* AgLiLu2Mg8S12 in C2, temperature: 300: Boltzmann equation in the hybrid HSE06 mean lattice thermal conductivity at 300 K by the Boltzmann equation in HSE06 1.33 W/(m K), lattice thermal conductivity in its worst direction at 300 K by the Boltzmann equation in HSE06 1.23 W/(m K), ratio of the best direction's lattice thermal conductivity to the worst's at 300 K by the Boltzmann equation in HSE06 1.14, mean width of the phonons, as a share of their frequency, at 300 K by the Boltzmann equation in HSE06 4.50 %
* HfO4Pb in Cmmm, temperature: 300, grain: 20: Boltzmann equation in the hybrid HSE06 mean lattice thermal conductivity at 300 K by the Boltzmann equation in HSE06 22.97 W/(m K), lattice thermal conductivity in its worst direction at 300 K by the Boltzmann equation in HSE06 17.84 W/(m K), ratio of the best direction's lattice thermal conductivity to the worst's at 300 K by the Boltzmann equation in HSE06 1.72, mean width of the phonons, as a share of their frequency, at 300 K by the Boltzmann equation in HSE06 1.35 %, share of the lattice thermal conductivity that is tunnelling between modes at 300 K by the Boltzmann equation in HSE06 1.19 %, mean lattice thermal conductivity in HSE06 at 300 K in grains of 20 nm 8.1 W/(m K)
* CaFeN in P4/mmm, temperature: 300: Boltzmann equation in the hybrid HSE06 (remark: without scattering by electrons or spins, k-mesh untested; metallic, and in good metals electrons carry most of the heat; the lattice part leaves out scattering by electrons, so may be too high) mean lattice thermal conductivity at 300 K by the Boltzmann equation in HSE06 32.74 W/(m K), lattice thermal conductivity in its worst direction at 300 K by the Boltzmann equation in HSE06 16.22 W/(m K), ratio of the best direction's lattice thermal conductivity to the worst's at 300 K by the Boltzmann equation in HSE06 4.06
* Bi4CaMg5 in P-3m1, temperature: 300: Boltzmann equation in the hybrid HSE06 mean lattice thermal conductivity at 300 K by the Boltzmann equation in HSE06 1.23 W/(m K), lattice thermal conductivity in its worst direction at 300 K by the Boltzmann equation in HSE06 1.21 W/(m K), ratio of the best direction's lattice thermal conductivity to the worst's at 300 K by the Boltzmann equation in HSE06 1.05, mean width of the phonons, as a share of their frequency, at 300 K by the Boltzmann equation in HSE06 6.08 %, share of the lattice thermal conductivity that is tunnelling between modes at 300 K by the Boltzmann equation in HSE06 10.70 %
* Bi2CaMg2 in P-3m1, temperature: 300: Boltzmann equation in the hybrid HSE06 mean lattice thermal conductivity at 300 K by the Boltzmann equation in HSE06 4.45 W/(m K), lattice thermal conductivity in its worst direction at 300 K by the Boltzmann equation in HSE06 4.37 W/(m K), ratio of the best direction's lattice thermal conductivity to the worst's at 300 K by the Boltzmann equation in HSE06 1.06, mean width of the phonons, as a share of their frequency, in HSE06 at 300 K 1.6 %, share of the lattice thermal conductivity that is tunnelling between modes at 300 K by the Boltzmann equation in HSE06 1.27 %; vs experiment: thermal conductivity 2.9 W/(m K) (polycrystal, 302 K, less the electrons' part)
* chalcopyrite N2SnZn in I-42d, temperature: 300: Boltzmann equation in the hybrid HSE06 mean lattice thermal conductivity at 300 K by the Boltzmann equation in HSE06 47.33 W/(m K), lattice thermal conductivity in its worst direction at 300 K by the Boltzmann equation in HSE06 45.02 W/(m K), ratio of the best direction's lattice thermal conductivity to the worst's at 300 K by the Boltzmann equation in HSE06 1.15, mean width of the phonons, as a share of their frequency, at 300 K by the Boltzmann equation in HSE06 0.41 %, share of the lattice thermal conductivity that is tunnelling between modes at 300 K by the Boltzmann equation in HSE06 0.85 %
* GaAl3N4 in R3m, temperature: 300, grain: 20: Boltzmann equation in the hybrid HSE06 mean lattice thermal conductivity at 300 K by the Boltzmann equation in HSE06 130.04 W/(m K), lattice thermal conductivity in its worst direction at 300 K by the Boltzmann equation in HSE06 64.66 W/(m K), ratio of the best direction's lattice thermal conductivity to the worst's at 300 K by the Boltzmann equation in HSE06 2.52, mean width of the phonons, as a share of their frequency, at 300 K by the Boltzmann equation in HSE06 0.20 %, mean lattice thermal conductivity in HSE06 at 300 K in grains of 20 nm 21.6 W/(m K)
* Ba2RuO5 in I4mm, temperature: 300: Boltzmann equation in the hybrid HSE06 mean lattice thermal conductivity at 300 K by the Boltzmann equation in HSE06 1.46 W/(m K), lattice thermal conductivity in its worst direction at 300 K by the Boltzmann equation in HSE06 1.36 W/(m K), ratio of the best direction's lattice thermal conductivity to the worst's at 300 K by the Boltzmann equation in HSE06 1.11, mean width of the phonons, as a share of their frequency, at 300 K by the Boltzmann equation in HSE06 5.32 %, share of the lattice thermal conductivity that is tunnelling between modes at 300 K by the Boltzmann equation in HSE06 13.17 %
* Ga2GeO5 in Pbcm, temperature: 300: Boltzmann equation in the hybrid HSE06 mean lattice thermal conductivity at 300 K by the Boltzmann equation in HSE06 12.49 W/(m K), lattice thermal conductivity in HSE06 at 300 K in the worst direction 7.93 W/(m K), ratio of the lattice thermal conductivity in HSE06 at 300 K in the best direction to that in the worst 2.5, mean width of the phonons, as a share of their frequency, in HSE06 at 300 K 1.5 %, share of the lattice thermal conductivity that is tunnelling between modes at 300 K by the Boltzmann equation in HSE06 3.80 %
* AlAsO4 in Cmmm, temperature: 300: Boltzmann equation in the hybrid HSE06 mean lattice thermal conductivity at 300 K by the Boltzmann equation in HSE06 49.84 W/(m K), lattice thermal conductivity in its worst direction at 300 K by the Boltzmann equation in HSE06 25.90 W/(m K), ratio of the best direction's lattice thermal conductivity to the worst's at 300 K by the Boltzmann equation in HSE06 2.70, mean width of the phonons, as a share of their frequency, at 300 K by the Boltzmann equation in HSE06 0.84 %, share of the lattice thermal conductivity that is tunnelling between modes at 300 K by the Boltzmann equation in HSE06 0.68 %
* O3-CoLiO2, temperature: 300: Boltzmann equation in the hybrid HSE06 mean lattice thermal conductivity at 300 K by the Boltzmann equation in HSE06 24.94 W/(m K), lattice thermal conductivity in its worst direction at 300 K by the Boltzmann equation in HSE06 7.58 W/(m K), ratio of the best direction's lattice thermal conductivity to the worst's at 300 K by the Boltzmann equation in HSE06 4.44, mean width of the phonons, as a share of their frequency, at 300 K by the Boltzmann equation in HSE06 1.70 %, share of the lattice thermal conductivity that is tunnelling between modes at 300 K by the Boltzmann equation in HSE06 1.00 %; vs experiment: thermal conductivity 4 W/(m K) (polycrystal, 280 K, steady-state)
* B1 NY, temperature: 300: Boltzmann equation in the hybrid HSE06 mean lattice thermal conductivity at 300 K by the Boltzmann equation in HSE06 21.35 W/(m K), lattice thermal conductivity in its worst direction at 300 K by the Boltzmann equation in HSE06 21.35 W/(m K), ratio of the best direction's lattice thermal conductivity to the worst's at 300 K by the Boltzmann equation in HSE06 1.00, mean width of the phonons, as a share of their frequency, at 300 K by the Boltzmann equation in HSE06 1.76 %, share of the lattice thermal conductivity that is tunnelling between modes at 300 K by the Boltzmann equation in HSE06 0.75 %